Computed values

We ran r2SCAN meta-GGA on LiVPO5 [C2/m] and found that its maximum spin magnetic moment on a single atom is 1.048 Bohr magnetons and its structural energy difference relative to the Pnma form is 120.6 meV/atom.

We ran r2SCAN meta-GGA on CuV2O6 [P-1] (-0.8% biaxial strain in the (001) plane) and found that its maximum spin magnetic moment on a single atom is 0.662 Bohr magnetons, its total energy per atom referenced to zero strain is 0.439 meV/atom and its average in-plane stress (tensile positive) is -0.628 GPa. When unstrained CuV2O6 (triclinic, P-1) is measured, the ordered moment is 0.7 μB (for Cu, 0 K, powder neutron diffraction with NMR extrapolation).

When BaAu2VSe4 [I222] (spins alternating (110) planes) is calculated with HSE06 hybrid DFT, the maximum spin magnetic moment on a single atom is 1.161 Bohr magnetons.

We ran GGA-PBEsol on CrNi7 [P4/mmm] (remark: doubtful) and found that its maximum spin magnetic moment on a single atom is 0.678 Bohr magnetons.

When CuCoP2O7 [C2] (at 8 GPa) is calculated with GGA-PBEsol, the maximum spin magnetic moment on a single atom is 2.775 Bohr magnetons.

We ran r2SCAN meta-GGA on BaCu3O4 [Cmmm] (+2.25% uniaxial strain along [001], other dimensions held) (remark: doubtful) and found that its maximum spin magnetic moment on a single atom is 0.000 Bohr magnetons and its total energy per atom referenced to zero strain is 42.63 meV/atom.

When Fe2Cr3O12 [P21/c] is calculated with HISS (remark: not the ground state), the maximum spin magnetic moment on a single atom is 4.236 Bohr magnetons.

When FePSe [Immm] is calculated with HSE06 hybrid DFT, the maximum spin magnetic moment on a single atom is 2.927 Bohr magnetons.

We ran HISS on La6Mn2InGaS14 [P3] (spins ferromagnetic) and found that its maximum spin magnetic moment on a single atom is 4.561 Bohr magnetons.

When PrAgO3 [R-3c] is calculated with HSE06 hybrid DFT, the maximum spin magnetic moment on a single atom is 1.770 Bohr magnetons.

We ran HSE06 hybrid DFT on V2InO6 [C2/m] (+0.75% biaxial strain in the (001) plane) and found that its maximum spin magnetic moment on a single atom is 0.580 Bohr magnetons.

When Sc5Co4In [P4/mmm] is calculated with vdW-DF-cx, the maximum spin magnetic moment on a single atom is 0.523 Bohr magnetons.